Calculated properties

formula & space group & case & measured & functional & result \\
\hline
AgP4I & P-1 & - & - & r2SCAN meta-GGA & density 4.06 g/cm^3; cohesive energy per atom 3.03 eV/atom \\
groutite (MnO(OH)) & - & - & - & PBEsol+DMFT at 600 K & minimum of the magnetic-ion character at the VBM and at the CBM (DMFT, 0 if gapless or if the gap is set by a wide band) 69 %; average long-lived magnetic moment of the Mn atoms from DMFT 3.9 μB \\
K2C2O5 & C2 & - & - & r2SCAN meta-GGA & theoretical VBM–CBM gap 5.5 eV \\
zirconium chromium arsenide ZrCr4As2 & P42/mnm & - & - & r2SCAN meta-GGA & density 6.75 g/cm^3; energy relative to competing phases 173 meV per atom; cohesive energy per atom 3.95 eV/atom; density of states at the Fermi level 0.44 per eV per atom \\
strontium copper scandium sulfide SrCuScS3 & Cmcm & - & - & r2SCAN+rVV10 & density 4.09 g/cm^3; energy relative to competing phases -52 meV per atom; cohesive energy per atom 5.14 eV/atom \\
spinel Ni3S4 & - & double counting: fixed, kelvin: 600 & - & PBEsol+DMFT at 600 K with a fixed double counting, paramagnetic & E_g (DMFT, paramagnetic) 0.0 eV; mass enhancement m*/m from DFT+DMFT 1.3; Sommerfeld coefficient γ per formula unit from DMFT 13.8 mJ/(mol K²); maximum single-axis long-lived local moment of the paramagnetic phase from DMFT 0.1 μB; largest DMFT instantaneous on-site magnetic moment (z component) 1.12 μB \\
KIr(PO4)2 & C2/m & - & - & r2SCAN linear response, Monte Carlo & AFM transition temperature T_N from linear-response J_ij 31 K \\
barium magnesium silicide BaMgSi & P4/nmm & - & volume 27.88 Å³/atom (diffraction) & DFT (PBE) & volume 28 Å³ per atom \\